Sc2In3YN6 (space group #156) / PBEsol / volume 12 Å³/atom
Rb2FeF5 (space group P4/mmm) / r²SCAN / volume 19 Å³/atom [observed: Rb2FeF5 (Pnma): volume = 16.48 Å³/atom (diffraction)]
Ba2MnP2O8 (space group #12), -1.6% (001) biaxial strain / HISS / volume 16 Å³/atom [observed: unstrained Ba2MnP2O8 (P21/c): volume = 14.89 Å³/atom (diffraction)]
TeAsI (space group Pm), Pm order with 67% unlike pairs / MACE-MPA-0+D3(BJ) (machine-learned potential) (remark: doubtful) / volume 31 Å³/atom
Ba4Ge3O10 (space group #139) / SevenNet-0 (machine-learned potential) / volume 14 Å³/atom
C2P2O6S2 (space group #15), P = 6 GPa / r2SCAN+D4+SOC / volume 13 Å³/atom
YRu (space group #194) / PBEsol / volume 22 Å³/atom
ZrTa2Fe3 (space group #123), spin-paired calculation / r²SCAN / volume 15 Å³/atom
Zr6In2N (space group #123), under uniaxial strain of +0.5% in the [110] direction / PBEsol / volume 20 Å³/atom
AsTe (space group Fm-3m), -0.5% uniaxial strain along [001] / r2SCAN+D3(BJ) / volume 25 Å³/atom
cesium copper tribromide (space group #139), under uniaxial strain of +2.4% in the [001] direction / MACE-MPA-0 (machine-learned potential) / volume 34 Å³/atom [observed: unstrained CsCuBr3 (C2221): volume = 30.98 Å³/atom (diffraction)]
In2Bi3Sb (space group #187), under uniaxial strain of -1.5% in the [0001] direction / PET-MAD-S 1.6 (machine-learned potential) / volume 30 Å³/atom
BaAl2ZrO6 (space group #14), P = 5 GPa / PBEsol / volume 13 Å³/atom
RbCoGaF6 (space group #163) / r²SCAN / volume 16 Å³/atom
LuTaSe4 (space group P2/c) / r²SCAN / volume 25 Å³/atom
Fr3RbCu4 (space group Pmmm), +0.5% biaxial strain in the (001) plane / vdW-DF2 / volume 45 Å³/atom
Pb4ZnSeTe4 (space group #160) / SevenNet-l3i5 (machine-learned potential) / volume 41 Å³/atom
SrMg2Rh4Si4 (space group #121), P = 5 GPa / PBEsol / volume 17 Å³/atom
Fe2Pt2Ni3 (space group #65), under uniaxial strain of +0.5% in the [100] direction / PBEsol / volume 12 Å³/atom
Ni2BiSbO8 (space group #44) / SevenNet-0 (machine-learned potential) / volume 12 Å³/atom
AuLi2S2 (space group #139) / vdW-DF / volume 20 Å³/atom
Rb3KHg2Pb2 (space group #6) / PBEsol / volume 41 Å³/atom
La2Pd4Sn3Si (space group #115) / r2SCAN+SOC / volume 22 Å³/atom
Ti2Ni4ZnAl (space group #164) / PET-OMat-S (machine-learned potential) / volume 13 Å³/atom
PtPd2Sn (space group P4/mmm) / PET-MAD-S 1.6 (machine-learned potential) / volume 16 Å³/atom
Sc3Ni2Ag (space group #123) / PBEsol / volume 17 Å³/atom
Zr5Zn2C3 (space group #166) / PET-OMAD-S (machine-learned potential) / volume 16 Å³/atom
MgSc2Ir (space group #123), -0.5% (110) biaxial strain / OFR2 / volume 20 Å³/atom
WAg (space group #221), P = 12 GPa / EAM (force field) / volume 16 Å³/atom
LiCuAlGaSe4 (space group C2) / PBEsol / volume 22 Å³/atom
HfZr2NiSi4 (space group Pm), -0.75% biaxial strain in the (010) plane / r²SCAN / volume 16 Å³/atom
Sc5SnSe4 (space group I4/m) / PET-OMat-S (machine-learned potential) / volume 22 Å³/atom